Computed values

We ran PBE on TiNbRu2 (space group P4/mmm) and found that its average DOS within approximately ±0.2 eV of the Fermi level is 0.808 states/eV per atom and its ⟨v_F⟩ is 3.362 10⁵ m/s.
When rock salt HfC (space group Fm-3m) (+1% biaxial strain in the (001) plane) is calculated with PBEsol, the average DOS within approximately ±0.2 eV of the Fermi level is 0.145 states/eV per atom, the direction-averaged Drude plasma frequency is 3.484 eV, the basal-plane Drude plasma energy ħω_p is 3.502 eV, the free-carrier plasma energy in the c direction is 3.449 eV, the product of resistivity and electron mean free path, averaged over directions is 28.12 10⁻¹⁶ Ω m² and the ρ_0λ within the basal plane is 27.87 10⁻¹⁶ Ω m².
We ran r2SCAN on ZrTi3N4 (space group Pm-3m) and found that its average DOS within approximately ±0.2 eV of the Fermi level is 0.421 states/eV per atom.
When B32 LiAl (+2% biaxial strain in the (001) plane, other dimensions held) is calculated with r2SCAN, the average DOS within approximately ±0.2 eV of the Fermi level is 0.137 states/eV per atom, the direction-averaged Drude plasma frequency is 2.547 eV, the basal-plane Drude plasma energy ħω_p is 2.687 eV, the free-carrier plasma energy in the c direction is 2.242 eV, the product of resistivity and electron mean free path, averaged over directions is 45.10 10⁻¹⁶ Ω m² and the ρ_0λ within the basal plane is 41.17 10⁻¹⁶ Ω m².
We ran r2SCAN on RuIrAgMo (space group P3m1) (on the lattice of RuIrAgCu) and found that its average DOS within approximately ±0.2 eV of the Fermi level is 0.677 states/eV per atom, its ⟨v_F⟩ is 5.207 10⁵ m/s, its direction-averaged Drude plasma frequency is 6.444 eV, its basal-plane Drude plasma energy ħω_p is 7.190 eV, its free-carrier plasma energy in the c direction is 4.602 eV and its product of resistivity and electron mean free path, averaged over directions is 7.455 10⁻¹⁶ Ω m².
We ran LDA on rock-salt ZrN (space group Fm-3m) (at 10 GPa) and found that its average DOS within approximately ±0.2 eV of the Fermi level is 0.305 states/eV per atom, its ⟨v_F⟩ is 10.88 10⁵ m/s, its Voigt–Reuss–Hill shear modulus is 178.6 GPa, its VRH Young's modulus is 453.1 GPa, its elastic modulus C11 is 715.7 GPa and its elastic modulus C12 is 132.0 GPa. Experiment gives ZrN (Fm-3m) at ambient pressure a C12 of 88 GPa (295 K, neutron scattering). Experiment gives ZrN (cubic rocksalt, Fm-3m) at ambient pressure a shear modulus of 157 GPa. Experiment gives ZrN (fcc, Fm-3m) at ambient pressure a Young's modulus of 510 GPa. Experiment gives ZrN (rock salt, Fm-3m) at ambient pressure a C11 of 471 GPa.
When fluorite-type NbH2 is calculated with revPBE, the average DOS within approximately ±0.2 eV of the Fermi level is 0.342 states/eV per atom and the ⟨v_F⟩ is 5.298 10⁵ m/s.
When HfTaNb2C4 (space group I-4m2) is calculated with RPBE, the average DOS within approximately ±0.2 eV of the Fermi level is 0.302 states/eV per atom.
When B1 NbC is calculated with r2SCAN, the average DOS within approximately ±0.2 eV of the Fermi level is 0.354 states/eV per atom, the ⟨v_F⟩ is 8.445 10⁵ m/s, the direction-averaged Drude plasma frequency is 7.652 eV and the product of resistivity and electron mean free path, averaged over directions is 7.196 10⁻¹⁶ Ω m².
When 3C-Ag (at 1.5 GPa) is calculated with SCC-DFTB (tight binding), the average DOS within approximately ±0.2 eV of the Fermi level is 0.334 states/eV per atom and the ⟨v_F⟩ is 11.72 10⁵ m/s.
When Os (space group P63/mmc) is calculated with PBE+rVV10L, the average DOS within approximately ±0.2 eV of the Fermi level is 0.611 states/eV per atom, the direction-averaged Drude plasma frequency is 8.380 eV, the basal-plane Drude plasma energy ħω_p is 7.896 eV, the free-carrier plasma energy in the c direction is 9.274 eV, the product of resistivity and electron mean free path, averaged over directions is 5.590 10⁻¹⁶ Ω m² and the ρ_0λ within the basal plane is 6.485 10⁻¹⁶ Ω m².
When anti-NiAs-type NbN (+1% biaxial strain in the (0001) plane) is calculated with r2SCAN, the average DOS within approximately ±0.2 eV of the Fermi level is 0.186 states/eV per atom, the ⟨v_F⟩ is 4.610 10⁵ m/s, the direction-averaged Drude plasma frequency is 3.196 eV, the basal-plane Drude plasma energy ħω_p is 2.987 eV, the free-carrier plasma energy in the c direction is 3.577 eV and the product of resistivity and electron mean free path, averaged over directions is 23.78 10⁻¹⁶ Ω m². When NbN (Fm-3m) is measured, the plasma energy is 8.89 eV (film, Drude-Lorentz fit to a published dielectric function) and the plasma energy is 9.15 eV (film, Drude-Lorentz fit to a published dielectric function).
When B2 CoAl (space group Pm-3m) (+2% uniaxial strain along [001], other dimensions held) is calculated with optB86b-vdW, the average DOS within approximately ±0.2 eV of the Fermi level is 0.441 states/eV per atom, the direction-averaged Drude plasma frequency is 3.981 eV, the basal-plane Drude plasma energy ħω_p is 3.890 eV, the free-carrier plasma energy in the c direction is 4.158 eV, the product of resistivity and electron mean free path, averaged over directions is 16.62 10⁻¹⁶ Ω m² and the ρ_0λ within the basal plane is 18.43 10⁻¹⁶ Ω m².
We ran PBEsol on A15 Zr3Sn (space group Pm-3n) and found that its average DOS within approximately ±0.2 eV of the Fermi level is 1.384 states/eV per atom, its Voigt–Reuss–Hill shear modulus is 43.81 GPa, its VRH Young's modulus is 116.2 GPa, its elastic modulus C11 is 202.2 GPa, its elastic modulus C12 is 66.22 GPa and its elastic modulus C44 is 32.41 GPa.
We ran r2SCAN on InCu2Sb (space group P-6m2) and found that its average DOS within approximately ±0.2 eV of the Fermi level is 0.286 states/eV per atom, its ⟨v_F⟩ is 10.19 10⁵ m/s, its direction-averaged Drude plasma frequency is 6.854 eV, its basal-plane Drude plasma energy ħω_p is 7.289 eV, its free-carrier plasma energy in the c direction is 5.888 eV and its product of resistivity and electron mean free path, averaged over directions is 11.85 10⁻¹⁶ Ω m².
We ran r2SCAN on fcc Ca (at 2 GPa) and found that its average DOS within approximately ±0.2 eV of the Fermi level is 1.132 states/eV per atom, its ⟨v_F⟩ is 3.981 10⁵ m/s, its direction-averaged Drude plasma frequency is 4.351 eV and its product of resistivity and electron mean free path, averaged over directions is 12.75 10⁻¹⁶ Ω m².